{"formula": "LaOs4Sb12", "sg": "Im-3", "xc": "DFT-PBEsol", "volume [Å³/atom]": 23.7}
{"formula": "ThOS", "sg": "#129", "xc": "rev-vdW-DF2", "volume [Å³/atom]": 17.7, "lab value": "volume = 17.66 Å³/atom (diffraction)"}
{"formula": "IrSn2", "sg": "#225", "xc": "PET-OMATPES (a learned potential that was trained on r2SCAN), at its own relaxed structure and not DFT's", "volume [Å³/atom]": 21.5, "lab value": "volume = 21.22 Å³/atom (diffraction)"}
{"formula": "Li2ZnSnSe4", "sg": "#7", "xc": "RPBE", "volume [Å³/atom]": 26.8, "lab value": "volume = 24.45 Å³/atom (296 K, diffraction)"}